Calculated properties

formula & space group & system & functional & remark & result & experiment \\
\hline
PrSi2 & I41/amd & - & r2SCAN & - & G-modulus 34.1 GPa; Young's modulus 90.2 GPa & - \\
Na3VO4 & Pmn21 & - & at 0 K, r²SCAN+rVV10 & - & largest clamped electro-optic coefficient 0.16 pm/V; clamped Pockels figure of merit n³r maximised over direction 0.6 pm/V; maximum clamped EO figure of merit n³r/ε$_{r}$ (ε$_{r}$ in the field direction) 0.14 pm/V & - \\
SnO2 & Fd-3m & - & r2SCAN & - & theoretical smallest direct gap 2.42 eV & SnO2 (P42/mnm): band gap = 3.6 eV (300 K, optical) \\
V4C3 & Cmmm & - & anisotropic Eliashberg theory in r²SCAN & - & anisotropic Eliashberg T$_{c}$ (r2SCAN, with any spin-orbit correction) 3.1 K & - \\
RuPt$_{3}$ & P4/nmm & - & r2SCAN & - & volumetric mass density 19.20 g/cm^3; E$_{compound}$ − E$_{competing}$ phases 2 meV atom⁻¹; E$_{coh}$ 5.85 eV per atom; DOS at E$_{F}$ 1.33 per eV per atom & - \\
Ti3CN2 & P-3m1 & - & r2SCAN & - & G-modulus 206 GPa; Young's modulus 498 GPa & - \\
chalcopyrite ZnSnAs$_{2}$ & - & - & r²SCAN+rVV10 & - & volumetric mass density 5.55 g/cm^3; E$_{compound}$ − E$_{competing}$ phases -96 meV atom⁻¹; E$_{coh}$ 3.05 eV per atom & density = 5.53 g/cm³ (298 K, pycnometry) \\
CuPt-ordered GaAlAs2 & R3m & temperature: 100 & Boltzmann equation in the hybrid HSE06 & - & HSE06-BTE ⟨κ$_{l}$⟩ at 100 K 197.11 W/m·K; HSE06-BTE phonon thermal conductivity at 100 K, minimised over all directions 178.80 W/m·K; max-to-min anisotropy ratio of the phonon thermal conductivity at 100 K from HSE06 BTE calculations 1.15; average phonon linewidth as a percentage of frequency at 100 K from a BTE calculation at the HSE06 level 0.07 % & - \\
Ti$_{2}$GeSi$_{3}$ & C222$_{1}$ & - & r2SCAN & - & magnetic moment per atom 0.00 μB/atom & - \\
Sc$_{2}$TeI$_{2}$ & R$\bar{3}$m & - & r²SCAN+rVV10 & - & magnetic moment per atom 0.00 μB/atom & - \\
β-Al2TiO5 & Cmcm & - & r²SCAN+U & - & theoretical smallest direct gap 3.85 eV & - \\
Pd$_{3}$Se$_{8}$ & R$\bar{3}$ & - & r²SCAN, for the best-conducting or the mean polarisation & above a zero of ε1 at 1.15 eV that is too damped to count & lowest plasmon resonance energy (max-conductivity or avg. polarization) 20.64 eV & - \\
MnInO$_{3}$ & P6$_{3}$cm & - & HSE06 & - & mean free path above which phonons carry half of the heat at room temperature (Boltzmann transport, HSE06) 31.0 nm; fraction of the scattering of heat-carrying phonons arising from four-phonon (4ph) processes in an HSE06 Boltzmann transport calculation at room temperature 11.9 % & - \\
NbIr$_{2}$ & I4$_{1}$/amd & - & r2SCAN & - & magnetic moment per atom 0.00 μB/atom & - \\
stannite-type Cu$_{2}$MgSnS$_{4}$ & - & - & HSE06 & - & theoretical smallest direct gap 1.51 eV & band gap = 1.6 eV \\
CuAlTeSe & Cc & - & PBEsol, with the gap widened to HSE06's & - & ε$_{∞}$ (scissor-corrected to the HSE06 gap) 7.4; static permittivity ε$_{s}$ (HSE06-corrected band gap) 9.2 & - \\